Computed values

crystal, space group, case, functional, remark, result, experimental value
InKFr2H2F4, I4/mmm, -, PBEsol, without LO-TO splitting, highest-frequency Γ mode without LO–TO splitting 1668 1/cm, -
SiTeS, Ima2, -, r²SCAN+D3(BJ), -, hole effective mass (harmonic mean over directions) 0.991 mₑ; largest normal-mode wavenumber at the simulation cell's Brillouin-zone center 558.8 1/cm, -
Ga2NSb, Pmc21, -, HSEsol+SOC, -, mean atomic volume 18.2 Å3/atom, -
WScMgCaO6, Cm, -, r²SCAN, -, a 9.323 Å; b lattice parameter 5.630 Å; cell parameter along the c axis 5.355 Å; density 5.589 g/cm³; mean nearest-neighbor separation 2.010 Å; interaxial angle β in the conventional cell 124.6 degrees, -
Ca2BaAs2, P-3m1, -, HSE06, -, mean atomic volume 33.0 Å3/atom, -
Ga3Ir3Ti2HfMg3, Imm2, -, r²SCAN, -, mean atomic volume 15.3 Å3/atom, -
CdBeSeTe, Pmm2, +0.5% biaxial strain in the (100) plane, HSE06, -, mean atomic volume 25.5 Å3/atom, -
YRa2PO6, Fm-3m, -, BEEF-vdW, -, electron effective mass m* 0.38 mₑ, -
Hg4SSe3, R-3m, -, rev-vdW-DF2, doubtful, N(E) within ~0.2 eV of EF 0.477 states/eV per atom, -
Ti2PbSnO6, I4mm, -, PBEsol, -, longitudinal sound speed in the polycrystalline material 4.359 km s⁻¹; aggregate shear-wave velocity VS 2.465 km s⁻¹; elastic-constant Debye temperature TD 347.1 K, -
Cu3Ti2, C2/m, -, SG4, -, formation enthalpy -0.04 eV per atom, Cu3Ti2 (P4/nmm): formation enthalpy -46.8 kJ/mol (calorimetry)
Mg4GeSe5, I4/m, -, r²SCAN, -, electron effective mass m* 0.16 mₑ, -